DFT results

We ran SCAN on Pb₃Si [R3m] (remark: doubtful: it includes the strain energy of another functional's geometry) and found that its ΔHf is 0.3 eV per atom.

We ran PBE+D3 on indium mononitride [P-6m2] (remark: doubtful: it includes the strain energy of another functional's geometry) and found that its E − EZB is 538.6 meV per atom.

When TiHfSi [P63/mmc] is calculated with DFT-PBE, the ΔHf is -0.5 eV per atom.

We ran DFT-PBE on Mg₂GeSiN₄ [Pc] (ε_[010] = -0.75%, uniaxial) and found that its longest Mg–X distance (X = first-shell neighbor) is 2.125 Å and its average transverse strain is 0.197 %.

When NaLiNb2O6 [R3] is calculated with HSE06@PBE, the calculated Eg (direct) is 5.164 eV.

When In₄NPAs₂ [R3m] is calculated with DFT (LDA), the D(E) averaged from about 0.2 eV below to about 0.2 eV above EF is 0.095 states/eV per atom.

We ran rev-vdW-DF2 on GeBiSbTe₄ [R3m] ([1-100] axis strained by +1.6%, remaining dimensions unchanged) and found that its calculated Eg is 0.0 eV. Experimentally, unstrained GeBiSbTe4 (trigonal, R-3m) has a band gap of 0.2 eV.

When Hf2S2SeTe [Cm] is calculated with r2SCAN+D3(BJ), the atomic volume is 25 Å³/atom.

We ran DFT-PBE on HgAgO [P4/mmm] (remark: without LO-TO splitting) and found that its highest Γ-point phonon frequency is 462 cm^-1.

We ran MACE-MPA-0 (machine-learned potential) on Ni₃Pt₂Fe₃ [P4mm] (ε_[110] = -3%, uniaxial) and found that its atomic volume is 13 Å³/atom.

When In₂GeSiO₇ [Cm] is calculated with HSE06@PBE, the calculated Eg (direct) is 4.267 eV.

When Zn2SnGeN4 [Pc] is calculated with DFT (LDA) (remark: doubtful: the differences between the cells may be largely numerical noise or rounding), the orientationally averaged effective hole mass (harmonic average) is 0.298 m_e.

When scandium oxysulphide [P6₃/mmc] (ε_[1-100] = +1%, uniaxial) is calculated with rSCAN, the orientationally averaged effective hole mass (harmonic average) is 0.848 m_e.

When Co₂OS [P-4m2] (ISPIN = 1) is calculated with PBE+D2, the calculated Eg is 0.0 eV.

When B2NP [P-4m2] is calculated with MACE-MPA-0 (machine-learned potential) (remark: doubtful: it relaxed to a cell whose proportions differ from the given one's by over 8%), the Voigt–Reuss–Hill shear modulus is 89.40 GPa, the Young's modulus E in the Hill approximation is 227.5 GPa, the elastic stiffness c11 is 241.7 GPa, the elastic stiffness c12 is 58.39 GPa, the elastic stiffness c13 is 177.4 GPa and the elastic stiffness c33 is 376.3 GPa.

When GeSi₃ [R3m] is calculated with DFT-PBEsol (remark: without LO-TO splitting), the highest Γ-point phonon frequency is 491 cm^-1. In the lab, Si0.75Ge0.25 (diamond-type random alloy, Fd-3m) shows a highest zone-centre phonon of 502 cm⁻¹ (film, 300 K, Raman scattering).

We ran PBE0 on NbTaK₂O₆ [R3m] and found that its calculated Eg is 4.3 eV. In the lab, KTa0.5Nb0.5O3 (alloy) shows a band gap of 3.6 eV.

We ran rev-vdW-DF2 on CdPb₂I₆ [P3m1] and found that its lowest zone-center optical phonon frequency (negative if imaginary) is 14.96 cm^-1.

When Al₂CoMn [P4/mmm] is calculated with PET-OMat-S (machine-learned potential), the ΔHf is -0.4 eV per atom.

When VSc₃KP₄ [P-43m] is calculated with DFT-PBEsol, the atomic volume is 27 Å³/atom.

When AuPt [P4/mmm] is calculated with DFT-PBE, the cell length a is 2.841 Å, the c is 4.140 Å, the theoretical density is 19.48 g/cc and the mean distance to the closest neighbouring atom is 2.841 Å.

When silicon(IV) selenide [P3₂21] is calculated with MACE-MPA-0 (machine-learned potential), the bulk modulus K is 24 GPa.

We ran DFT-PBEsol on ZrPdPb2 [P4/nmm] and found that its theoretical density is 11.58 g/cc, its mean distance to the closest neighbouring atom is 2.924 Å, its cell length a is 4.406 Å, its c is 9.040 Å and its average Pd-site bond length (12 nearest neighbors) is 2.961 Å.

We ran SCAN on Al₂AsP [P-4m2] and found that its calculated Eg (direct) is 1.788 eV.